Calculated properties

According to r2SCAN, Cu1 In2 P1 S2 in I-4m2 has an energy of formation of -0.54 eV/atom.

At the HSE06 level, Li4Ta3NbO12 in R3 shows an energy of formation of -2.77 eV/atom.

At the r2SCAN level, O8 Sc2 V3 in C2/m shows an energy of formation of -3.14 eV/atom.

At the r2SCAN level, Br6 Cd1 Rb4 in R-3c shows an energy of formation of -1.76 eV/atom. In experiments on Br6 Cd1 Rb4 (R-3c), the formation enthalpy is -1920 kJ/mol (by solution calorimetry).